Within GGA-PBEsol, tetragonal BiIn₂Ni₄Ti₄Sb (No. 82) (biaxially strained by -0.5% in the (001) plane) is found to have a volume of 17.0 Å³ per atom.
Within PET-MAD-S 1.6 (machine-learned potential), monoclinic copper germanium sulfide (No. 9) (+0.8% uniaxial deformation along [001]) is found to have a wavenumber of the lowest-lying optical phonon at the Brillouin zone centre (negative if imaginary) of 62.87 cm⁻¹.
rhombohedral Al₅As₄Sb (No. 160) was studied in PET-OMAD-S (machine-learned potential) (remark: without LO-TO splitting), where its maximum zone-center phonon frequency (no LO-TO splitting) equals 370 cm⁻¹.
rhombohedral hafnium disulfide (No. 166) (+0.5% uniaxial deformation along [0001]) was studied in vdW-DF-C09, where its calculated smallest valence-to-conduction band gap at the same k-point equals 1.856 eV.
trigonal PbCoRuO₆ (No. 149) (at a pressure of 4 GPa) was studied in r²SCAN, where its electronic DOS in a window of about ±0.2 eV centered on the Fermi energy equals 0.347 states/eV per atom, its spin polarisation of the electronic states near the Fermi level equals -12.14 % and its maximum local spin moment equals 1.554 μ_B.
orthorhombic Pt₂MnMg (No. 47) (at a pressure of 4.5 GPa) was studied in GGA-PBEsol, where its electronic DOS in a window of about ±0.4 eV centered on the Fermi energy equals 0.399 states/eV per atom, its maximum phonon frequency at Γ (simulation cell) equals 324.5 cm⁻¹ and its maximum local spin moment equals 3.802 μ_B.
Within rVV10, triclinic TaRbOI₃Br (No. 1) is found to have a volume of 32.2 Å³ per atom.
Within r²SCAN, triclinic In₄Pt₅Pd₃ (No. 2) is found to have an electronic DOS in a window of about ±0.4 eV centered on the Fermi energy of 0.325 states/eV per atom, a maximum phonon frequency at Γ (simulation cell) of 188.7 cm⁻¹ and a ΔE_mix vs. C2/m Pd₂In and C2/m Pt₂In of -22.49 meV per atom.
tetragonal GaTi₂Hf (No. 123) was studied in r²SCAN, where its calculated VBM–CBM gap equals 0.00 eV.
Within GGA-PBEsol, Ge4SSeTe2 (R3m) (at 6 GPa) is found to have a volume of 21.1 Å³ per atom.
Within vdW-DF3-opt2, bcc vanadium is found to have an electronic DOS in a window of about ±0.4 eV centered on the Fermi energy of 1.662 states/eV per atom.
Within rVV10, monoclinic Mo₂WS₂Se₄ (No. 8) is found to have a volume of 20.4 Å³ per atom.
tetragonal FePtCa₂N (No. 123) was studied in GGA-PBEsol, where its volume equals 16.8 Å³ per atom.
trigonal AlGa₂In₃P₆ (No. 156) was studied in PET-MAD-S 1.6 (machine-learned potential), where its G_Hill equals 38.21 GPa, its modulus of elasticity (Hill average) equals 97.40 GPa, its second-order elastic constant C11 equals 125.3 GPa, its second-order elastic constant C12 equals 50.93 GPa, its second-order elastic constant C13 equals 34.64 GPa and its second-order elastic constant C33 equals 158.0 GPa.
monoclinic Ti₂LaKO₆ (No. 12) was studied in r²SCAN (remark: doubtful), where its directional harmonic mean hole mass ⟨1/mh*⟩⁻¹ equals 1.474 m₀.
2H-tantalum diselenide (shear strain of +3.38% between the [1-100] and [0001] directions) was studied in r2SCAN+D3(BJ)-ATM, where its calculated VBM–CBM gap equals 0.00 eV. Experiment gives unstrained TaSe2 (2H, P63/mmc) a band gap of 0 eV (a metal, no gap).
Within r²SCAN, chalcopyrite ZnSnP2 (I-42d) (-0.8% uniaxial strain along [001]) is found to have a volume of 22.5 Å³ per atom.
Within GGA-PBEsol, β-cadmium diphosphide is found to have a volume of 22.8 Å³ per atom. As measured, CdP2 (P43212) has a volume of 23.04 Å³/atom (diffraction).
hexagonal RuMo (No. 187) was studied in r²SCAN, where its electronic DOS in a window of about ±0.2 eV centered on the Fermi energy equals 0.847 states/eV per atom, its mean Fermi velocity ⟨vF⟩ equals 5.287 10⁵ m/s, its direction-averaged Drude plasma frequency equals 7.313 eV, its intraband plasma frequency ωp (E ∥ ab) equals 7.670 eV, its intraband plasma energy for polarisation parallel to the c axis equals 6.541 eV and its direction-averaged resistivity scaling figure of merit (ρ0λ) equals 6.094 10⁻¹⁶ Ω m².
Within r²SCAN, monoclinic Ag₂SeS (No. 8) is found to have an electronic DOS in a window of about ±0.4 eV centered on the Fermi energy of 0.362 states/eV per atom, a maximum phonon frequency at Γ (simulation cell) of 268.2 cm⁻¹ and a ΔE_mix vs. C2/m AgSe and C2/m AgS of 0.981 meV per atom.
tetragonal SrBaTe₂ (No. 123) was studied in GGA-PBEsol, where its formation energy equals -1.74 eV per atom.
In2Ga3AsBi4 (R3m) was studied in GGA-PBEsol, where its electronic DOS in a window of about ±0.2 eV centered on the Fermi energy equals 0.175 states/eV per atom.
Within HSE06+D3, TiAs2S6 (R3) is found to have an a-axis lattice constant of 6.189 Å, a c lattice constant of 19.89 Å, a ρ of 2.946 g/cc, a mean distance to the closest neighbouring atom of 2.192 Å, a shortest As–neighbor distance in the first coordination shell of 2.161 Å and a longest As–neighbour distance in the first coordination sphere of 2.346 Å.
cubic AlSr₂AsO₆ (No. 225) was studied in GGA-PBEsol (remark: doubtful: two programs disagree under PBEsol), where its calculated smallest valence-to-conduction band gap at the same k-point equals 1.361 eV.